aluminium
functional: DFT (PBEsol)
volume per atom: 16.2 Å³/atom
measured: volume = 16.41 Å³/atom (diffraction)

Ti2CrN3 (space group P-3m1), +3% uniaxial strain along [0001]
functional: DFT (PBE)
volume per atom: 9.5 Å³/atom

tetragonal AuNa5O2S (space group #123), biaxially strained by -1.6% in the (001) plane
functional: DFT (PBE)
volume per atom: 19.6 Å³/atom

cubic Hf2LaKO6 (space group #225), P = 6 GPa
functional: DFT (PBE)
volume per atom: 13.6 Å³/atom

triclinic Al3Ga3AsP5 (space group #1), P = 0.5 GPa
functional: SevenNet-l3i5 (machine-learned potential)
volume per atom: 21.1 Å³/atom

4H-carborundum (space group #186), +2.4% axial strain in the [1-100] direction
functional: Vashishta (force field)
volume per atom: 10.4 Å³/atom
measured: unstrained SiC (27-layer polytype, R3m): volume = 10.34 Å³/atom (diffraction)

GaAl2PAs2 (space group P3m1), -3.6% biaxial strain in the (0001) plane
functional: GFN1-xTB (tight binding)
volume per atom: 21.0 Å³/atom

trigonal AlScYN3 (space group #156)
functional: optB88-vdW
volume per atom: 11.5 Å³/atom

tetragonal HgCdTe2 (space group #115)
functional: Stillinger-Weber (force field)
volume per atom: 33.8 Å³/atom

monoclinic Al3InO6 (space group #6)
functional: DFT (PBE)
volume per atom: 11.1 Å³/atom

Cu2CdSnO4 (space group C2/m), -1% biaxial strain in the (001) plane
functional: DFT (PBEsol)
volume per atom: 13.8 Å³/atom

HgFeAl4Se8 (space group F-43m), +0.75% biaxial strain in the (001) plane
functional: PET-OMat-S+D3(BJ) (machine-learned potential)
volume per atom: 21.9 Å³/atom

monoclinic VCdLa2O6 (space group #14)
functional: PBE+U
volume per atom: 13.7 Å³/atom

monoclinic Ni4SiGe3 (space group #6)
functional: DFT (PBE)
volume per atom: 13.5 Å³/atom

B2 nickel monosilicide (space group #221)
functional: DFT (PBE)
volume per atom: 11.4 Å³/atom
measured: NiSi (Pnma): volume = 12.15 Å³/atom (diffraction)

trigonal mercury(II) selenide (space group #154)
functional: DFT (PBE)
volume per atom: 30.1 Å³/atom
measured: HgSe (F-43m): volume = 27.98 Å³/atom (diffraction)

trigonal Ag3Li3PAs (space group #156), P = 10 GPa
functional: MACE-MPA-0 (machine-learned potential)
volume per atom: 14.9 Å³/atom

monoclinic IrTi2HfSi4 (space group #6), biaxially strained by -1.5% in the (001) plane
functional: DFT (PBEsol)
volume per atom: 14.6 Å³/atom

tetragonal SnBaO2 (space group #99)
functional: DFT (LDA)
volume per atom: 17.2 Å³/atom

TaNb3Bi4 (space group Pmm2)
functional: DFT (PBE)
volume per atom: 23.8 Å³/atom

tetragonal SnGe3 (space group #115), biaxially strained by +1% in the (110) plane
functional: GFN1-xTB (tight binding)
volume per atom: 26.3 Å³/atom

trigonal elemental selenium (space group #152)
functional: revPBE+D3(BJ)
volume per atom: 23.1 Å³/atom
measured: volume = 27.10 Å³/atom (diffraction)

Cd2HgZn3Te6 (space group P3m1), P3m1 order with 20% unlike pairs
functional: MACE-MPA-0 (machine-learned potential)
volume per atom: 33.2 Å³/atom

trigonal Sr2BaO3 (space group #164), -2% axial strain in the [0001] direction
functional: rigid-ion Morse (force field)
volume per atom: 18.1 Å³/atom